| Formula | Space group | Case | Functional | Remark | Result | measured |
|---|---|---|---|---|---|---|
| Ba2SrHf3O9 | Cmmm | at 20 GPa | PET-MAD-S 1.6 (machine-learned potential) | - | average volume per atom 13 Å³/atom | - |
| FeCo2NiB4 | #6 | - | DFT (PBE) | - | average volume per atom 8 Å³/atom | - |
| macedonite (PbTiO3) | - | (100) biaxial strain, ε = +3.6% | PET-MAD-S 1.6 (machine-learned potential) | - | average volume per atom 14 Å³/atom | unstrained PbTiO3 (P4mm): volume = 12.68 Å³/atom (298 K, diffraction) |
| rock-salt CrN | Fm-3m | - | DFT-LDA | not the ground state | N(E) within ~0.2 eV of EF 0.983 states/eV per atom; spin polarization near the Fermi level 34.73 %; highest spin moment of any atom 1.346 Bohr magnetons | ordered moment = 2.4 μB (for Cr, in the orthorhombic phase below the Néel point, by neutron diffraction) |
| rocksalt PbSe | - | - | DFT (PBEsol) | - | ν_VRH 0.264; polycrystalline P-wave velocity 3.365 km s⁻¹; polycrystalline shear wave velocity 1.905 km s⁻¹; θD from elastic constants 206.8 K | Poisson's ratio = 0.29 (rock salt, ultrasonic sound velocity), longitudinal speed of sound = 3220 m/s (NaCl type), transverse speed of sound = 1750 m/s (300 K, ultrasonic pulse-echo), Debye temperature = 138 K (200 K, calorimetric) |
| ScAlO3 | #161 | [11-20] axis strained by +3.6%, remaining dimensions unchanged | DFT (PBEsol) | - | calculated smallest direct gap 4.583 eV | - |
| zincblende ZnSe | #216 | - | DFT (PBE) | - | average volume per atom 24 Å³/atom | volume = 22.55 Å³/atom (diffraction) |
| body-centered tetragonal In | - | (001) biaxial strain, ε = +3.6% | DFT-LDA | - | N(E) within ~0.2 eV of EF 0.505 states/eV per atom; mean carrier speed at the Fermi energy 13.48 10⁵ m/s | - |